Computed values

## zincblende CdO, pressurized to 12 GPa
PBEsol results
remark: without LO-TO splitting
highest Γ-point phonon frequency: 405 cm-1
measured: CdO (rocksalt, Fm-3m) at ambient pressure: highest zone-centre phonon = 262 cm⁻¹ (infrared measurements)

## CuInSe2 in R3m, no. 160
PET-OMAD-S (machine-learned potential) results
formation energy: -0.36 eV atom⁻¹
measured: CuInSe2 (I-42d): formation enthalpy = -200 kJ/mol